Computed values

Compound  Space group  System  Theory  Remark  Result  measured
As2Ga2S3Te3  R3m  +1% biaxial strain in the (0001) plane, other dimensions held  r2SCAN+rVV10  -  elastic strain energy 1.577 meV atom⁻¹; avg. in-plane stress (+ = tension) 1.183 GPa  -
Zr2SSeTe2  No. 25  -  hybrid DFT (HSE06)  -  theoretical bandgap energy 0.00 eV  -
Mg3IrO6  No. 148  -  DFT-PBEsol  -  V/N 10.8 Å^3/atom  -
Cs4Li3AgTi2Te8  No. 5  ε_biax = -1% in the (001) plane  DFT (r2SCAN)  -  reciprocal of the direction-averaged inverse hole effective mass 0.892 m₀; elastic strain energy 0.714 meV atom⁻¹; avg. in-plane stress (+ = tension) -0.306 GPa  -
RhCu7  Fm-3m  +1% biaxial strain in the (001) plane  DFT (LDA)  -  V/N 11.3 Å^3/atom  -
MnBi2O6  P-31m  -  DFT (LDA)  not the ground state  average DOS within approximately ±0.2 eV of the Fermi level 0.391 states/eV per atom; spin polarization near the Fermi level 9.63 %; maximum site-projected spin moment 2.490 μB  -
Ba4PTe2Br  I4/mmm  -  DFT (r2SCAN)  -  electron band mass 0.39 m₀  -
chalcopyrite AGS  No. 122  +2% [100] uniaxial strain  DFT-PBEsol  -  V/N 21.0 Å^3/atom  unstrained AgGaS2 (I-42d): volume 21.15 Å³/atom (diffraction)
monoclinic indium tantalate  -  ε_biax = +2% in the (010) plane  mBJ  -  theoretical bandgap energy 5.07 eV  -
HfMnCrO6  No. 149  fixed TiMnCrO6 cell  hybrid DFT (HSE06)  -  maximum site-projected spin moment 2.864 μB  -
D019 Mn3Ga  -  -  DFT (r2SCAN)  -  average DOS within approximately ±0.2 eV of the Fermi level 0.866 states/eV per atom; spin polarization near the Fermi level -50.03 %; GH 61.93 GPa; E_VRH 133.8 GPa; elastic tensor component C11 125.7 GPa; elastic tensor component C12 12.60 GPa  -
1T-niobium disulphide  No. 164  +2.4% [1-100] uniaxial strain  HSE06+D3(BJ)  -  average DOS within approximately ±0.2 eV of the Fermi level 0.477 states/eV per atom; average electron speed at the Fermi level 5.857 10⁵ m/s  -
MgGeO3  P21/m  at 3 GPa  PET-MAD-S 1.6+D3(BJ) (machine-learned potential)  -  V/N 11.3 Å^3/atom  MgGeO3 (C2/c) at ambient pressure: volume 10.88 Å³/atom (293 K, diffraction)
CsMnRuO6  P-31m  -  hybrid DFT (HSE06)  -  theoretical bandgap energy 0.00 eV  -
SiO2  P6222  -  DFT (r2SCAN)  -  E_f -3.05 eV atom⁻¹  SiO2 (phase not stated): formation enthalpy -910.9 kJ/mol, or -3.147 eV/atom (298 K)
NbSnO4  No. 65  -  v2-sregTM  -  theoretical bandgap energy 0.00 eV  -